Simulation summary

HSE06 run on PtAlO2 (space group R-3m) finished: calculated band gap = 0.00 eV
HSE06 run on (H3O)PbI3 (space group R3) finished: calculated band gap = 3.67 eV
HSE06 run on Na2ZrF6 (space group P-31m) finished: calculated band gap = 9.33 eV
r2SCAN+rVV10 run on CaY2SbPo2 (space group P-3m1) finished: calculated band gap = 0.00 eV
DD-RSH-CAM with spin-orbit coupling run on cesium dichloroiodate (space group R-3m) finished: calculated band gap = 4.60 eV
HSE06 run on Ba4CdZnAs4 (space group I222) finished: calculated band gap = 1.22 eV
DD-r2SCANH with spin-orbit coupling run on double perovskite Ba2CdTeO6 finished: calculated band gap = 4.12 eV; vs expt.: Ba2CdTeO6 (I4/m): band gap 3.3 eV (powder, diffuse reflectance)
r2SCAN+rVV10 run on HgBi (space group R-3m) finished: calculated band gap = 0.00 eV
r2SCAN run on CaLa4Ni2N3 (space group Amm2) finished: calculated band gap = 0.00 eV
HSE06 run on RbPH2 (space group P21/m) finished: calculated band gap = 2.93 eV
HSE06 run on Na3O(NO2) (space group Cmm2) finished: calculated band gap = 2.40 eV
HSE06 run on BaCuScTe3 (space group Cmcm) finished: calculated band gap = 0.92 eV
GW (G0W0 from r2SCAN) run on Ba2Mg2SnN4 (space group Ibam), start: r²SCAN finished: calculated band gap = 2.91 eV
G0W0 with spin-orbit coupling run on BeAl2Se4 (space group Fd-3m) finished: calculated band gap = 2.73 eV
DD-r2SCANH run on MgTiCl6 (space group R3) finished: calculated band gap = 4.63 eV
r2SCAN+rVV10 run on Be2ZrN2 (space group P63/mmc) finished: calculated band gap = 0.79 eV
r2SCAN run on K2Ag3BH4 (space group P3m1) finished: calculated band gap = 0.00 eV
optB86b-vdW run on 1T-titanium(IV) selenide (space group P-3m1) finished: calculated band gap = 0.00 eV; vs expt.: band gap 0.08 eV (1T, normal (undistorted) phase, single crystal, ARPES)
DD-r2SCANH with spin-orbit coupling run on BaMgMo2O8 (space group P-3m1) finished: calculated band gap = 7.56 eV
r2SCAN run on Ti3CuC2 (space group P-3m1) finished: calculated band gap = 0.00 eV
HSE06 run on OsSiTe (space group P2/m) finished: calculated band gap = 0.00 eV
HSE06 run on CsNa2As (space group Fm-3m) finished: calculated band gap = 1.21 eV
HSE06 run on TlVOF4 (space group P4) finished: calculated band gap = 3.81 eV
HSE06 run on ilmenite potassium metaantimonate finished: calculated band gap = 4.64 eV